Computed values

Formula & Symmetry & System & Method & Remark & Result & measured \\
\hline
PdAu$_2$F$_5$ (palladium gold fluoride) & C2/m, #12 & -1% uniaxial strain along [100] & rev-vdW-DF2 & doubtful & electronic density of states near the Fermi level (within about 0.2 eV) 0.375 states/eV per atom & - \\
Co4Ni3Cu & P2/m & - & EAM (force field) & - & V/N 11.1 Å3/atom & - \\
Sr$_3$CaCd$_4$O$_8$ (strontium calcium cadmium oxide) & Pm, #6 & on the lattice of Sr3CaZn4O8 & r²SCAN & - & electron effective mass 0.32 m_0 & - \\
Ga$_7$P$_6$Sb & R3m, #160 & on the lattice of In7P6Sb & r²SCAN & - & average distance from each atom to its closest neighbor 2.549 Å; average nearest-neighbor distance at the 4-coordinate Ga site 2.599 Å & - \\
W$_2$B (tungsten boride) & I4/mcm, #140 & +1.8% shear strain between [001] and [100] & PBEsol & - & calculated band-gap energy 0.00 eV & unstrained W2B (I4/mcm): band gap 0 eV (a metal, no gap) \\
Cu$_2$CdSiS$_2$Se$_2$ & Fmm2, #42 & - & LDA & - & hole effective mass (harmonic mean over directions) 0.377 m_0 & - \\
CoNiGeSi & Pm, #6 & +0.5% biaxial strain in the (001) plane & MACE-MPA-0 (machine-learned potential) & - & V/N 12.6 Å3/atom & - \\
LuI3 & P63/m & - & rev-vdW-DF2 & doubtful: the differences between the cells may be largely numerical noise or rounding & electron effective mass 0.74 m_0 & - \\
MnFePtNi intermetallic & P4mm, #99 & - & rSCAN & not the ground state & total magnetic moment per atom 2.05 μB per atom & - \\
Nb3ZnIn2 & P4/mmm & at 6 GPa & r²SCAN & - & V/N 17.5 Å3/atom & - \\
Li$_3$AcAs$_2$ (lithium actinium arsenide) & P-3m1, #164 & - & r²SCAN & - & formation enthalpy -1.18 eV per atom & - \\
Nb$_2$Mn intermetallic & P-3m1, #164 & - & vdW-DF-C09 & - & calculated band-gap energy 0.00 eV & - \\
C3H6S & P21/c & - & rVV10 & - & V/N 9.8 Å3/atom & - \\
AlGaS2Te & Pmm2 & +4.5% shear strain between [100] and [001] & r²SCAN & doubtful & electron effective mass 0.54 m_0 & - \\
Bi$_2$Te$_3$ (bismuth telluride) & Fdd2, #43 & -1% biaxial strain in the (100) plane & PBEsol & - & V/N 33.9 Å3/atom & unstrained Bi2Te3 (R-3m): volume 33.95 Å³/atom (diffraction) \\
MgIn2SeSTe2 & #8 & - & PBEsol & - & energy relative to the P1 ordering with 67% unlike pairs 12.26 meV/atom & - \\
Mn$_3$Cr$_3$Ge$_2$ (manganese chromium germanide) & R32, #155 & - & HSE06 & without LO-TO splitting & highest-frequency Γ mode without LO–TO splitting 336 cm-1 & - \\
AgInSiSe$_4$ & I-4, #82 & - & r²SCAN & - & formation enthalpy -0.53 eV per atom & - \\
InGa$_2$TeSe$_2$ & - & 2D slab & HSE06@PBE & doubtful & electron affinity 3.74 eV & - \\
Ca$_3$Mg$_2$Cu$_2$As$_4$ (calcium magnesium copper arsenide) & P-3m1, #164 & - & SevenNet-l3i5 (machine-learned potential) & - & V/N 21.6 Å3/atom & - \\
CuIn$_3$Sb$_2$Te$_2$ & P-4m2, #115 & - & HSE06 & - & calculated band-gap energy 0.48 eV & - \\
InGa$_4$P$_2$As$_3$ & Imm2, #44 & -1.5% biaxial strain in the (001) plane & HSE06 & - & longest Ga–neighbour distance in the first coordination sphere 2.443 Å; relative change in the (001) interplanar spacing 1.303 % & - \\
C7H6ClN3O4S2 & P1 & - & r2SCAN+D3(BJ)-ATM & doubtful: the cell isn't fully relaxed & electron effective mass 4.80 m_0 & - \\
ZnCdTe2 & P-4m2 & -1.5% uniaxial strain along [110] & HSE06 & - & calculated E$_g$^dir 1.727 eV & - \\